Benchmark for BaSb2S4 (P21/c)

Volume
- calculated, r2SCAN+rVV10: 26.52 Å³/atom
- expt.: 26.58 Å³/atom (diffraction)